{"compound": "Pd20Te7", "space_group": "R-3", "system": "(02-21) surface", "method": "r2SCAN+rVV10", "surface energy per unit area [J m⁻²]": 1.19}
{"compound": "Sc3RhZn2", "space_group": "Cmmm", "method": "r²SCAN", "elastic shear modulus [GPa]": 50, "modulus of elasticity [GPa]": 128}
{"compound": "InV₃O₉", "space_group": "#15", "method": "Slack's formula on r2SCAN+U's elastic constants", "lattice thermal conductivity estimated with the Slack equation at 300 K [W/(m·K)]": 1.7}
{"compound": "Fe₅(PO₄)₄", "space_group": "#2", "method": "Boltzmann equation in r2SCAN+U", "relative contribution of phonon coherences to the lattice thermal conductivity at 300 K (BTE, r2SCAN+U) [%]": 21.55, "mean phonon Γ/ω (r2SCAN+U, 300 K) [%]": 3.8}
{"compound": "NaCu2NbS4", "space_group": "Ama2", "method": "HSE", "calculated band gap [eV]": 2.70}
{"compound": "Y₃Si₆N₁₁", "space_group": "#100", "method": "r²SCAN", "ΔH_f [eV/atom]": -1.53}
{"compound": "CaCu₆Ge₂", "space_group": "#123", "method": "r²SCAN", "ΔH_f [eV/atom]": -0.18}
{"compound": "TlPb₃Se₄", "space_group": "#65", "method": "G0W0@r2SCAN", "G0W0/r2SCAN relative band narrowing at E_F [%]": -4, "G0W0 occupied bandwidth (r2SCAN starting point) [eV]": 5.99, "Fermi-level renormalisation factor Z from single-shot GW on r²SCAN": 0.704}
{"compound": "AgZn3InS5", "space_group": "P1", "method": "r²SCAN", "lattice thermal conductivity along the most conductive direction at 300 K (BTE, r2SCAN) [W/(m·K)]": 4.31}
{"compound": "La₄BiSe₃", "space_group": "#166", "method": "r²SCAN", "crystallographic density D_x [g/cm^3]": 6.82, "formation energy ΔE_cp relative to the most competing phases [meV per atom]": 20, "cohesion energy [eV/atom]": 5.20, "electronic density of states at the Fermi level N(E_F) [per eV per atom]": 0.53}
{"compound": "Lu₃Au₃Bi₄(411) surface", "space_group": "#220", "method": "r²SCAN", "remark": "may be polar", "surface energy per unit area [J m⁻²]": 0.76}
{"compound": "AuSn₅Se₄", "space_group": "#139", "method": "r2SCAN+rVV10", "elastic shear modulus [GPa]": 25, "modulus of elasticity [GPa]": 66}
{"compound": "defect chalcopyrite cadmium indium telluride", "method": "PBEsol, with HSE06's band energies", "μ(m*_DOS/m_0)^(3/2) for electrons [cm² V⁻¹ s⁻¹]": 51, "μ_e along c [cm² V⁻¹ s⁻¹]": 850}
{"compound": "Rh₅B₂", "space_group": "#15", "method": "r²SCAN", "relative spread of the superconducting gap Δ_k across the Fermi surface in r2SCAN [%]": 44, "coherence length ξ of the defect-free superconductor calculated with the r2SCAN functional [nm]": 59, "intrinsic London penetration depth calculated with r²SCAN [nm]": 92, "r2SCAN-calculated λ × mean-squared phonon energy [meV²]": 276, "logarithmic average phonon frequency ω_log [meV]": 15.2}
{"compound": "Tl₃S₂(001) surface", "space_group": "#4", "method": "r2SCAN+rVV10", "ionization energy [eV]": 4.65}
{"compound": "Pd₄Cu₃Al₂", "space_group": "#139", "method": "GGA-PBEsol", "cell volume per atom [Å³/atom]": 13.2}
{"compound": "Cu₂InAlTeS₃", "space_group": "#1", "method": "r²SCAN", "cell volume per atom [Å³/atom]": 21.7}
{"compound": "KZn₄P₃(10-11) surface", "space_group": "#166", "method": "r2SCAN+rVV10", "surface energy per unit area [J m⁻²]": 0.63}
{"compound": "GeSeS", "space_group": "#14", "method": "r2SCAN+D4", "elastic shear modulus [GPa]": 7, "modulus of elasticity [GPa]": 19}
{"compound": "AgSbSiO₅", "space_group": "#15", "method": "r2SCAN0", "cell volume per atom [Å³/atom]": 11.9}
{"compound": "Ba₃B₂S₆", "space_group": "#15", "method": "r²SCAN", "elastic shear modulus [GPa]": 19, "modulus of elasticity [GPa]": 47}
{"compound": "ThGeTe", "space_group": "#139", "method": "r2SCAN+rVV10", "555 nm reflectivity contrast between light polarizations [points]": 8}
{"compound": "Sc₂GeS", "space_group": "#141", "method": "r²SCAN", "bulk modulus B [GPa]": 90}
{"compound": "Ca₄MnO₅", "space_group": "#87", "method": "r2SCAN+U", "highest magnetic moment on any atom [Bohr magnetons]": 4.33, "spontaneous magnetization [T]": 0.00, "energy gain of the FM state over the most stable alternative spin configuration [meV per magnetic atom]": -10}
{"compound": "Sc₂Co", "space_group": "#140", "method": "r2SCAN+rVV10", "ΔH_f [eV/atom]": -0.12, "experiment": "formation enthalpy -80.09 kJ/mol, or -0.2767 eV/atom (powder, direct synthesis calorimetry)"}
{"compound": "Li₂PbMgO₄", "space_group": "#119", "method": "r²SCAN", "crystallographic density D_x [g/cm^3]": 6.18, "formation energy ΔE_cp relative to the most competing phases [meV per atom]": 13, "cohesion energy [eV/atom]": 4.29}
{"compound": "BiNiSe", "space_group": "F-43m", "method": "r2SCAN, with independent particles", "film extinction coefficient at 193 nm": 1.80, "index of refraction of the film at 193 nm": 1.19, "layer thickness d (OD = 3, λ = 193 nm) [nm]": 62}
{"compound": "Sc₃InS₆", "space_group": "#146", "method": "r²SCAN", "lattice thermal conductivity along the most conductive direction at 300 K (BTE, r2SCAN) [W/(m·K)]": 3.15}
{"compound": "InSnTe₂(11-26) surface", "space_group": "#166", "method": "r2SCAN+rVV10", "surface energy per unit area [J m⁻²]": 0.39}
{"compound": "Y₃GeN₂", "space_group": "#12", "method": "HSE", "calculated band gap [eV]": 0.00}
{"compound": "Au₃In(001) surface", "space_group": "#59", "method": "GGA-PBEsol", "surface energy per unit area [J m⁻²]": 0.71}
{"compound": "epsilon-niobium mononitride(10-11) surface", "method": "r²SCAN", "vacuum work function [eV]": 3.95, "experiment": "NbN (phase not stated): work function 3.92 eV"}